Simulation summary

La4Co3 intermetallic (R-3m) by DFT-r2SCAN → V/N 25 Å^3/atom
CrCu7 intermetallic (Fm-3m) by DFT-r2SCAN → Re εr at 633 nm wavelength -14, imaginary dielectric function ε2(633 nm) 18
Mg5Pt intermetallic (Cmcm) by DFT-r2SCAN → Pt 5d partial density of states at the Fermi level per eV per Pt atom 0.12
C18F16 (P-1) by r2SCAN+rVV10 → 2p orbital population per C atom (occupied states) 2.3, band center ε_2p − E_VBM of occupied C states -5.73 eV, 2p orbital population per F atom (occupied states) 5.2, band center ε_2p − E_VBM of occupied F states -5.91 eV
W4Rh5Zn intermetallic (P4/mmm) by DFT-r2SCAN → DOS at EF with SOC 0.45 per eV per atom, cohesive energy with SOC 6.03 eV/atom
platinum tin germanide (Pt2SnGe2) (C2/m) by DFT-r2SCAN → elastic stiffness C11 209 GPa, elastic stiffness C12 102 GPa, elastic stiffness C13 82.3 GPa, elastic stiffness C22 152 GPa, elastic stiffness C23 106 GPa, elastic stiffness C33 190 GPa
Rh2MnAl (P4/mmm) by DFT-r2SCAN → Rh 4d partial density of states at the Fermi level per eV per Rh atom 0.46, Mn 3d partial density of states at the Fermi level per eV per Mn atom 0.50, Al 3p partial density of states at the Fermi level per eV per Al atom 0.13
Cu2Zn4Al intermetallic (Cmmm) by DFT-r2SCAN → optical absorption per unit volume of a small spherical particle in water between 400 and 700 nm 8.1 μm²/μm³, optical absorption per unit volume of a small spherical particle in water between 700 and 1350 nm 2.9 μm²/μm³
VSb2 (I4/mcm) by DFT-r2SCAN → V/N 21 Å^3/atom [experimental value: volume = 20.18 Å³/atom (293 K, diffraction)]
NbV2Al2 intermetallic (C2/m) by DFT-r2SCAN → plasma frequency ωp 3.27 eV, rms electron group velocity at EF 3.80 ×10⁵ m/s, ρλ 18.5 ×10⁻¹⁶ Ω m², lowest Drude plasma frequency 2.38 eV, max. plasma freq. 4.13 eV, ρλ product along the best axis 12.1 ×10⁻¹⁶ Ω m²
Ti4MnIr5 intermetallic (P4/mmm) by DFT-r2SCAN → site-projected magnetic moment of Mn 3.98 μ_B
Pt6AgSb (Fm-3m) by DFT-r2SCAN → DOS at EF with SOC 0.67 per eV per atom
thallium strontium chloride (TlSrCl3) (Cmcm) by r2SCAN + SOC → VB spin splitting 0.00 meV, linear-in-k valence-band spin-splitting parameter 0.00 eV Å, conduction-electron spin splitting 0.00 meV, spin-splitting parameter α of the conduction band 0.00 eV Å
HLaS (P63/mmc) by DFT-r2SCAN → average Bader volume of La 19.9 Å3, average Bader volume of H 8.1 Å3, average Bader volume of S 26.5 Å3
cerium cobalt titanium sulfide (Ce2CoTiS5) (Cmc21) by DFT-r2SCAN → V/N 20 Å^3/atom
δ-B2H8Mg by DFT-r2SCAN → average Bader volume of Mg 6.0 Å3, average Bader volume of B 3.9 Å3, average Bader volume of H 10.0 Å3